First-principles data

rhombohedral ZrTiAs₂ (#160), (112̄0)-oriented surface, 5.5 Å slab by PET-OMat-S (machine-learned potential) => surface formation energy 1.3 J/m^2
rhombohedral InGa₅P₆ (#146), neutral P self-interstitial (Pᵢ), 24-atom supercell by HSE06 => computed largest spacing between adjacent energy levels near the Fermi level 0.647 eV, computed energy of the lowest unoccupied state relative to the highest occupied state 0.000 eV
monoclinic Sr₂SnS₃ (#15), (100)-oriented surface, 12.6 Å slab by HSE06 (remark: doubtful: it includes the strain energy of another functional's geometry) => surface formation energy 0.8 J/m^2
Mg2Cd2S3Te (Cmmm) by PBEsol => unit cell dimension a 7.780 Å, lattice parameter b 11.02 Å, unit cell dimension c 3.865 Å
cubic La₆In₂CN (#225) by PBEsol => crystal density 6.731 g/cc, mean nearest-neighbor separation 2.767 Å, unit cell dimension a 10.24 Å, average distance between N and its 6 nearest neighbours 2.550 Å, average distance between C and its 6 nearest neighbours 2.571 Å
Mg2HgZn2Se5 (I-4m2), (100) surface, 6.2 Å film by HSE06 => surface formation energy 0.4 J/m^2
tetragonal Hf₂Ge (#140), Re substitutional on Hf (Re_Hf), substituted fraction x = 1/16 by r2SCAN => substitutional energy 1.5 eV
tetragonal Ta₂AlO₆ (#136), (100)-oriented surface, 7.0 Å slab by r2SCAN => surface formation energy 1.2 J/m^2
tetragonal Li₂MgTiO₄ (#119), (100)-oriented surface, 8.1 Å slab by PBEsol => computed band gap 3.2 eV
orthorhombic Al₄N₃P (#36), neutral vacant N site (Va_N) (site 2 of 2), 48-atom supercell by r2SCAN => computed largest spacing between adjacent energy levels near the Fermi level 1.003 eV, computed energy of the lowest unoccupied state relative to the highest occupied state 1.003 eV
CuBC4N4 (P-43m), Hf substituting for Cu, 1 in 4 by r2SCAN+rVV10 => total magnetic moment per cell 1 μB, maximum site-projected spin moment 0.210 μB
tetragonal BaCo₆As₄ (#139), (101)-oriented surface, 3.7 Å slab by PBEsol+DMFT => computed band gap 0.0 eV
rhombohedral Ta₄Mo₃ (#166), (0001)-oriented surface, 19.6 Å slab by HSE06 => computed band gap 0.0 eV
hexagonal NiSe (nickel selenide) (#176), (0001)-oriented surface, 5.6 Å slab by LDA => density of states within about 0.2 eV of the Fermi energy 1.125 states/eV per atom
tetragonal Y₄Al₂O (#139), (100)-oriented surface, 11.4 Å slab by HSE06 => density of states within about 0.2 eV of the Fermi energy 0.602 states/eV per atom
Sc4Rh3Cu (P4/mmm), (110) surface, 9.0 Å film by HSE06 => density of states within about 0.2 eV of the Fermi energy 0.541 states/eV per atom
trigonal CoPtNiSi₆ (#156), neutral vacant Pt site (Va_Pt), 36-atom supercell by HSE06 => density of states within about 0.4 eV of the Fermi energy 0.176 states/eV per atom
monoclinic YScTa₂Ir₄Sb₂P₂ (#6) by PET-OMAD-S (machine-learned potential) => G_Hill 59.06 GPa, VRH-averaged elastic modulus E 156.7 GPa, highest Gamma-point phonon wavenumber of the calculated cell 307.7 cm^-1, energy of mixing ΔE_mix (reference states: YScTa₂Ir₄Sb₄ and YScTa₂Ir₄P₄, both in space group Pm) 30.86 meV atom⁻¹, ν_VRH 0.326, polycrystalline longitudinal sound velocity 4.496 km s⁻¹
cubic Mg₂ScZn (#216), neutral Sc-on-Mg antisite defect (Sc_Mg) (next to 4 Mg and 4 Zn), 32-atom supercell by HSE06 => density of states within about 0.4 eV of the Fermi energy 0.381 states/eV per atom
cubic antiperovskite Ca₃GeO (#221) by r2SCAN+rVV10 => computed largest spacing between adjacent energy levels near the Fermi level 0.215 eV, computed energy of the lowest unoccupied state relative to the highest occupied state 0.215 eV; vs experiment: Ca3GeO (Imma): band gap = 0.8 eV (powder, diffuse reflectance)
tetragonal CaAu₂Si₂ (#139), neutral vacant Ca site (Va_Ca), 25-atom supercell by SOGGA => density of states within about 0.4 eV of the Fermi energy 0.355 states/eV per atom
cubic VIrCoGa (#216) by PBEsol+DMFT => max. long-lived d moment (PM state) 1.302 μB, largest instantaneous d-shell magnetic moment 1.837 μB
MgScAu2Si2 (P-6m2) by PBEsol => density of states within about 0.2 eV of the Fermi energy 0.316 states/eV per atom, G_Hill 57.37 GPa, VRH-averaged elastic modulus E 147.3 GPa, C11 222.1 GPa, C12 97.56 GPa, C13 67.78 GPa
Nb5W4Mo (P4/mmm), (101) surface, 6.3 Å film by HSE06 => computed band gap 0.0 eV
AsP5 (Cm), sheet, 2 layers by sX-LDA => computed direct band gap 0.965 eV
hexagonal Mn₂Ge (#194), (101̄0)-oriented surface, 14.2 Å slab by LDA => total magnetic moment per atom 1.3 μ_B/atom
orthorhombic RbH₂OF (#62), (010)-oriented surface, 4.1 Å slab by HSE06 (remark: doubtful: the cells may differ in a second way, such as a distortion that only some of them made, so their differences needn't come from the stated change) => E_vac − E_CBM 0.9 eV
monoclinic TiGa₂F₈ (#12), Ge substitutional on Ga (Ge_Ga), substituted fraction x = 1/6 by r2SCAN+rVV10 => substitutional energy 1.5 eV
KC (I41/acd), B substituting for C, 1 in 16 by PET-OMat-S (machine-learned potential) => substitutional energy 2.1 eV
tetragonal WMo₄Si₃ (#140) by MVS => density of states within about 0.4 eV of the Fermi energy 0.626 states/eV per atom
monoclinic TaW₄Mo (#11) by HSE06 => density of states within about 0.4 eV of the Fermi energy 0.315 states/eV per atom
Y4Au3Al (Pmm2), neutral Al vacancy, 32-atom cell, from the pure elements by r2SCAN => defect formation energy 1.3 eV